DFT results

Calculations on Ir8Ni intermetallic (I4/mmm) with PBEsol yield a cell volume per atom of 13.7 A^3/atom.
With HSE06, we obtain for TaCoRu (P63/mmc) a cell volume per atom of 13.4 A^3/atom.
Calculations on KMnCl3 (Pm-3m) (-2% biaxial strain in the (111) plane) with r2SCAN+rVV10 yield a cell volume per atom of 23.9 A^3/atom.
Calculations on Mg2NbO3 (magnesium niobium oxide) (P-3m1) with r²SCAN yield a cell volume per atom of 9.7 A^3/atom.
With r2SCAN+D3(BJ), we obtain for Cd2Al2Se3Te2 (P-3m1) (-1.5% biaxial strain parallel to (0001)) a cell volume per atom of 26.6 A^3/atom.
Calculations on MoSiC2 (P-4m2) (7.5 GPa) with LDA yield a cell volume per atom of 11.0 A^3/atom.
Calculations on MgLa2CrO6 (magnesium lanthanum chromium oxide) (R-3) (+1.6% biaxial strain parallel to (0001)) with LDA yield a cell volume per atom of 11.4 A^3/atom.
With EAM (force field), we obtain for Co4Pd5PtNi2 intermetallic (P1) (P1 ordering, 40% unlike pairs) a cell volume per atom of 13.1 A^3/atom.
Calculations on K4Na2SbBi (P-6m2) (-3.6% uniaxial deformation along [1-100]) with HSE06 yield a cell volume per atom of 38.0 A^3/atom.
With PBEsol, we obtain for NbWPt6 (P4/mmm) a cell volume per atom of 15.3 A^3/atom.
Calculations on SbInPAs (R3m) with r2SCAN+rVV10 yield a cell volume per atom of 30.3 A^3/atom.
In experiments on Ru (P63/mmc), the volume is 13.55 Å³/atom (diffraction). Calculations on hcp Ru (P63/mmc) with MS-PBEl yield a cell volume per atom of 13.4 A^3/atom.
Calculations on Mg4SiGe3P2As6 (P1) (+1.5% uniaxial strain along [001]) with r²SCAN yield a cell volume per atom of 23.7 A^3/atom.
Calculations on Ga2Si2S7 (C2/m) with SevenNet-0 (machine-learned potential) yield a cell volume per atom of 22.6 A^3/atom.
Calculations on LaY2Co2B2O3 (I4/mmm) with PET-MAD-S 1.6 (machine-learned potential) yield a cell volume per atom of 12.5 A^3/atom.
Calculations on TaNbI6Br2 (C2) with PET-OMAD-S+D3(BJ) (machine-learned potential) yield a cell volume per atom of 30.0 A^3/atom.